Computed values

| Compound | Space group | System | observed | Functional | Result |
|---|---|---|---|---|---|
| ordered Sc₀.₂₅Ga₀.₅Al₀.₂₅N | P4̄2m | Y(Sc) defect, 1-in-4 replacement | - | PBEsol | cell length a 4.605 Å; lattice parameter c 4.536 Å; average of the 4 shortest interatomic distances from the doping site 2.175 Å; volume change per atom 1.579 % |
| In₃P₂As | P3m1 | Cd(In) defect (next to 3 As and 1 P), 1-in-12 replacement | - | PBE | cell length a 4.239 Å; average of the 4 shortest interatomic distances from the doping site 2.613 Å; volume change per atom -0.322 % |
| KBi₂ | I4₁/amd | Sr(K) defect, 6.25% Sr-doped, under +3.6% (001) epitaxial strain | - | PBEsol | cell length a 6.922 Å |
| Sc₂AlAs₃ | Immm | - | - | PBE | cell length a 3.828 Å; unit-cell parameter b 5.483 Å; lattice parameter c 11.49 Å; density ρ 4.706 g/cm^3; average nearest-neighbor distance 2.677 Å; shortest interatomic distance 2.634 Å |
| Ga₂AlP₃ | P3m1 | - | - | PBEsol | cell length a 3.854 Å; lattice parameter c 18.87 Å |
| ferroelectric NaNO₂ | - | - | a = 3.642, b = 5.375, c = 5.653 Å (diffraction, on the paper's own axes) | r2SCAN | cell length a 3.463 Å; unit-cell parameter b 5.381 Å; lattice parameter c 5.494 Å |
| CdGa2Se4 | C2 | - | CdGa2Se4 (defect chalcopyrite, I-4): density = 5.32 g/cm³ | r2SCAN | cell length a 8.226 Å; unit-cell parameter b 10.80 Å; lattice parameter c 5.817 Å; density ρ 5.158 g/cm^3; average nearest-neighbor distance 2.456 Å; average distance between Ga and its 4 nearest neighbours 2.423 Å |
| ordered AlP₀.₇₅Sb₀.₂₅ | P1 | Pb(Al) defect (site 1 of 4), 1-in-16 replacement | - | r2SCAN | cell length a 4.039 Å; unit-cell parameter b 6.968 Å; lattice parameter c 6.932 Å; average of the 4 shortest interatomic distances from the doping site 2.737 Å; volume change per atom 2.412 % |
| GaTaC2 | R3m | - | - | PBE | cell length a 3.441 Å; lattice parameter c 16.24 Å |
| cubic Na₃SbSe₄ | I4̄3m | As(Se) defect, 1-in-16 replacement | - | PBEsol | cell length a 7.390 Å; mean separation between the doped site and its nearest neighbour (NN) 2.544 Å; volume change per atom -0.701 % |
| TiMoS₄ | P6̄m2 | Nb(Ti) defect, 1-in-4 replacement | - | r2SCAN+D3(BJ) | cell length a 3.244 Å; lattice parameter c 12.18 Å; average of the 6 shortest interatomic distances from the doping site 2.433 Å; volume change per atom 0.329 % |
| InN | F-43m | - | a = 4.98 Å (3C, 298 K), density = 6.97 g/cm³ (cubic, X-ray) | PBEsol | cell length a 4.978 Å; density ρ 6.937 g/cm^3; average nearest-neighbor distance 2.156 Å; shortest interatomic distance 2.156 Å |
| LiAl | I41/amd | under -0.75% of biaxial strain in the (001) plane | - | PBEsol | cell length a 4.436 Å; lattice parameter c 6.387 Å |
| IrCuAl4 | I422 | - | - | r2SCAN | cell length a 6.025 Å; lattice parameter c 4.957 Å |
| ordered GaTe₀.₅Se₀.₅ | P3m1 | Cd(Ga) defect (site 4 of 4), 1-in-16 replacement | - | PBE+D3(BJ) | cell length a 3.944 Å; lattice parameter c 16.08 Å; average of the 4 shortest interatomic distances from the doping site 2.713 Å; volume change per atom -0.386 % |
| HfWN2 | P-6m2 | - | - | PBE | cell length a 2.946 Å; lattice parameter c 5.914 Å |